First-principles data

MgNi2Si3 (I4/mmm); PET-OMat-S (machine-learned potential); average volume per atom 14.3 Å^3/atom
CdHfF6 (P4/mmm), P4/mmm order with 33% unlike pairs; PET-OMAD-S (machine-learned potential); average volume per atom 19.4 Å^3/atom
triclinic C4H5F3O3 (No. 2), 3 GPa; HSE06+D3; average volume per atom 8.4 Å^3/atom; vs expt.: C4H5F3O3 (P-1) at ambient pressure: volume = 9.98 Å³/atom (100 K, diffraction)
Ta2V (I4/mmm); HSE06; average volume per atom 16.5 Å^3/atom
tetragonal CoPd4Ni2Cu (No. 99); EAM (force field); average volume per atom 13.2 Å^3/atom
rhombohedral La2Co2Ge (No. 166); PBEsol; average volume per atom 23.7 Å^3/atom
hexagonal Hf2InP (No. 194); PBEsol; average volume per atom 20.1 Å^3/atom
pyrochlore sodium tantalate; LDA; average volume per atom 13.7 Å^3/atom; vs expt.: NaTaO3 (Pnma): volume = 11.74 Å³/atom (diffraction)
triclinic C14H12Ag2F6N4O4 (No. 2); r²SCAN+D3(BJ); average volume per atom 10.3 Å^3/atom; vs expt.: volume = 10.90 Å³/atom (293 K, diffraction)
orthorhombic TiSSe (No. 24); LDA; average volume per atom 23.8 Å^3/atom
rhombohedral ordered Ge0.125Si0.875 (No. 166), (0001) biaxial strain, ε = +0.8%; LDA; average volume per atom 21.8 Å^3/atom
IrPtPd4Au2 (I4/mmm); PBEsol; average volume per atom 15.1 Å^3/atom
monoclinic BaO4 (No. 15); PBEsol; average volume per atom 13.9 Å^3/atom
CaAgAs (P-6m2); PET-OMAD-S (machine-learned potential); average volume per atom 22.3 Å^3/atom; vs expt.: CaAgAs (P-62m): volume = 21.32 Å³/atom (diffraction)
Ca2Y4Au4ZnAgIn6 (Imm2); SevenNet-l3i5 (machine-learned potential); average volume per atom 23.6 Å^3/atom
cubic perovskite strontium ferrate(IV), (001) biaxial strain, ε = +1%; PET-OMat-S (machine-learned potential); average volume per atom 12.1 Å^3/atom
rhombohedral InBPAs (No. 160); WC; average volume per atom 18.1 Å^3/atom
monoclinic PdNi2AsTe (No. 11); PBEsol; average volume per atom 16.2 Å^3/atom
orthorhombic Al4ZrGeO10 (No. 38); PBEsol; average volume per atom 10.6 Å^3/atom
tetragonal MoOBr4 (No. 79); LDA; average volume per atom 22.5 Å^3/atom
orthorhombic MgCd2Y3Au2Ag (No. 40); r²SCAN+rVV10; average volume per atom 22.3 Å^3/atom
monoclinic VPt2S3Se3 (No. 8); rev-vdW-DF2; average volume per atom 19.4 Å^3/atom
tetragonal PbGeSi4N8 (No. 82); vdW-DF-cx; average volume per atom 11.2 Å^3/atom
hexagonal Mn3Sn (No. 194); LDA; average volume per atom 12.8 Å^3/atom
tetragonal Ba2NiP2 (No. 139), 2 GPa; r2SCAN; average volume per atom 30.2 Å^3/atom
monoclinic Pb2Ge3HgTe6 (No. 12); PBEsol; average volume per atom 28.4 Å^3/atom
cubic ScNi4Zn (No. 216), (001) biaxial strain, ε = +0.75%; MACE-MPA-0 (machine-learned potential); average volume per atom 13.0 Å^3/atom
trigonal In4NAsSb2 (No. 156); r2SCAN; average volume per atom 28.2 Å^3/atom
hexagonal Hf3Pd2Al3 (No. 189), ε_[1-100] = -3%, uniaxial; r²SCAN-L; average volume per atom 18.1 Å^3/atom
rhombohedral Hg4PbTe5 (No. 166); PBEsol; average volume per atom 28.2 Å^3/atom
trigonal Ge6SiC (No. 156); PET-MAD-S 1.6 (machine-learned potential); average volume per atom 19.7 Å^3/atom
tetragonal LiLa2AuO2S2 (No. 115); HSE06; average volume per atom 18.0 Å^3/atom